Computed values

1. In2PAs in Pm, Pm order with 44% unlike pairs: PET-OMAD-S (machine-learned potential) bulk modulus B0 59 GPa
2. NaCl-type AgCl, biaxially strained by +1.6% in the (111) plane: r2SCAN frequency of the lowest Γ-point optical mode (negative values denote imaginary frequencies) 114.3 1/cm
3. N3 Nb1 Zr2 in P-3m1, in the Ti2NbN3 lattice: PBE average nearest-neighbour interatomic distance 2.146 angstrom, mean bond length between the Zr site and its 6 nearest neighbours 2.169 angstrom
4. Co1 Ni1 Ru2 Si8 in Cm, uniaxially strained by -1% along [001]: r2SCAN N(E) within ~0.4 eV of EF 0.264 states/eV per atom, energy relative to the unstrained structure 0.800 meV atom⁻¹, uniaxial normal stress (compression negative) -1.907 GPa
5. cubic sodium tungsten bronze Na3W4O12 in Im-3m: r2SCAN E_form -2.32 eV atom⁻¹
6. Ba6 In5 N1 in R-3c, biaxially strained by -2.4% in the (11-20) plane: PBE mean atomic volume 35.9 Å3/atom; vs experiment: unstrained Ba6 In5 N1 (R-3c): volume 35.98 Å³/atom (293 K, diffraction)
7. Ba2 O6 Sn1 Ti1 in P4/mmm: r2SCAN (remark: doubtful) mh* (harmonic average over directions) 1.162 m₀
8. ZnSnBr6, sheet: PBEsol computed lowest direct bandgap 2.111 eV
9. La2 O2 Te1 in I4/mmm, biaxially strained by -2% in the (001) plane: PBE mean atomic volume 22.0 Å3/atom; vs experiment: unstrained La2 O2 Te1 (I4/mmm): volume 22.13 Å³/atom (diffraction)
10. Ba1 Tl2 in P6_3/mmc: PBE+D3(BJ) E_form -0.42 eV atom⁻¹
11. TaWO4 in Cmmm: r2SCAN (remark: doubtful: it includes the strain energy of another functional's geometry) E_form -2.37 eV atom⁻¹
12. Br1 F1 Mg1 in P6_3/mmc, uniaxially strained by +2.4% along [1-100]: LAK mh* (harmonic average over directions) 1.584 m₀, energy relative to the unstrained structure 0.213 meV atom⁻¹, uniaxial normal stress (compression negative) 0.125 GPa
13. ordered TiTa0.5Nb0.5B4 in Pmmm, biaxially strained by -1.5% in the (100) plane: PET-OMat-S (machine-learned potential) mean atomic volume 8.7 Å3/atom
14. Be3 Na2 S4 in P-6m2, biaxially strained by +2.4% in the (0001) plane: rSCAN (remark: doubtful) mh* (harmonic average over directions) 0.802 m₀
15. Al1 Mo1 N2 in R-3m: PBEsol cell parameter a 2.833 angstrom, length of lattice vector c 15.52 angstrom, theoretical density 6.970 g/cm3, average nearest-neighbour interatomic distance 2.041 angstrom
16. Cl4 Ti1 in P2/c: PBE+D3(BJ) (remark: without LO-TO splitting) highest Γ-point phonon frequency 442 1/cm